Crystal	Symmetry	Theory	Calculated band gap [eV]	expt.
orthorhombic LiNiMnO4	Imma, No. 74	r²SCAN	0.77	-
orthorhombic BiCuSCl2	Cmcm, No. 63	HSE06	1.69	band gap 1.44 eV (polycrystal, optical transmission)
trigonal Tl2SnSb2Se6	P-3, No. 147	HSE06	1.09	-
BaSrTc2O6	P4/mmm	HSE06	2.84	-
cubic Cs2AgScCl6	Fm-3m, No. 225	HSE06	4.92	-
GdGa2	I41/amd	r²SCAN	0.00	-
cubic TiRuTe	F-43m, No. 216	HSE06	1.67	-
rhombohedral SnCl2	R-3, No. 148	r2SCAN+rVV10	3.14	SnCl2 (Pnma): band gap 3.9 eV
rhombohedral Ca3WO6	R3, No. 146	HSE06	5.02	Ca3WO6 (P21/c): band gap 3.6 eV (powder, diffuse reflectance)
Ba2HfO4	I4/mmm	HSE06	4.85	-
SrBr2	Pnnm	HSE06	5.76	-
CsFe(SO4)2	P-3	r2SCANh	3.29	-